* ordered Hf<sub>0.5</sub>Ti<sub>0.5</sub>O<sub>2</sub> (space group P-4m2): DFT-PBE volume 10.7 Å³ per atom
* cubic lead titanate: TPSS volume 12.2 Å³ per atom [observed: PbTiO3 (P4mm): volume = 12.62 Å³/atom (298 K, diffraction)]
* Hg4 S1 Se1 Te2 (space group Aem2): Stillinger-Weber (force field) volume 29.9 Å³ per atom
* Eu1 Ge2 Zn2 (space group P4/nmm), +4.5% biaxial strain in the (110) plane: DFT-PBEsol volume 20.0 Å³ per atom
* In1 Zn3 (space group Pmm2): DFT-PBEsol volume 17.1 Å³ per atom
* Ba3ZrTi2O9 (space group Pmm2), +3.6% biaxial strain in the (001) plane: rigid-ion Morse (force field) (remark: doubtful) volume 14.2 Å³ per atom
* ordered AlP<sub>0.5</sub>As<sub>0.5</sub> (space group R3m): GFN1-xTB (tight binding) volume 21.4 Å³ per atom
* Ge6 Pb2 Si3 Sn1 (space group P31m), -2.4% biaxial strain in the (0001) plane: WC volume 24.7 Å³ per atom